pilsenite (Bi4Te3) [R-3m], (11-20) surface, 4.4 Å film
functional: DFT-PBEsol
surface energy σ: 0.35 J/m²

FeB-type TiSi, (001) facet, 7.5 Å film
functional: DFT-PBE
surface energy σ: 2.41 J/m²

ordered In0.2Ga0.8As [I-4]
functional: DFT-PBEsol
a: 9.112 Å
unit-cell edge length c: 5.768 Å
theoretical density: 5.328 g/cm3
average nearest-neighbor distance ⟨dNN⟩: 2.480 Å
closest atom–atom distance: 2.464 Å

ordered In0.5Ga0.5N [P3m1], (11-20) facet, 8.4 Å film
functional: PBE+D4
E_vac − E_CBM: 4.62 eV

ordered WS0.5Se1.5 [P3m1], neutral Se vacancy (V_Se) (site 2 of 3), 24-atom cell, from the pure elements
functional: PBE+D3(BJ)
defect formation energy: 3.14 eV

MgZnO2 [I41/amd]
functional: SevenNet-0+D3(BJ) (machine-learned potential)
E_f: -2.14 eV/atom

cubic ZrC, (001) facet, 11.8 Å film
functional: WC
remark: doubtful: it includes the strain energy of another functional's geometry
surface energy σ: 1.84 J/m²
experimental value: ZrC (Fm-3m): mean surface energy 0.9 J/m²

GaSe [P-6m2], sheet, 2 layers
functional: r²SCAN+D3(BJ)
E_vac − E_VBM: 5.73 eV
experimental value: GaSe (P-6m2): ionisation energy 5.4 eV (ultraviolet photoemission in ultrahigh vacuum)

Cr2NCl [P3m1], (11-20) facet, 6.3 Å film
functional: PET-OMat-S (machine-learned potential)
surface energy σ: 0.63 J/m²

ordered Sn0.5Ge0.5Sb2Se4 [C2/m]
functional: rVV10
a: 26.09 Å
lattice parameter b: 4.142 Å
unit-cell edge length c: 7.196 Å
theoretical density: 5.621 g/cm3
average nearest-neighbor distance ⟨dNN⟩: 2.866 Å
β (conventional cell): 95.36 °

ordered Hf0.25Zr0.25Ti0.5O2 [Pm]
functional: DFT-PBEsol
highest Γ-point phonon frequency of the simulation cell: 982.9 cm-1
E_mix (ref. ZrTiO4 and HfTiO4, both P21/m): 0.102 meV atom⁻¹

YScTa2O8 [P2]
functional: DFT-PBEsol
remark: doubtful
harmonic average of the effective mass of holes over crystal directions: 2.817 m₀

GeSb2STe3 [R3m], Bi-for-Ge substitution (Bi_Ge), 1 in 4
functional: r²SCAN+rVV10
substitutional energy: 0.21 eV

Al5GaP3As3 [Cm]
functional: PET-MAD-S 1.6 (machine-learned potential)
E_f: -0.63 eV/atom

HfTiSi4 [C2/m], (001) surface, 7.2 Å film
functional: DFT-PBE
computed band-gap energy: 0.00 eV

ordered Ta0.5Nb0.5Ru [P4/mmm], (110) facet, 6.4 Å film
functional: DFT (LDA)
average DOS within approximately ±0.2 eV of the Fermi level: 0.842 states/eV per atom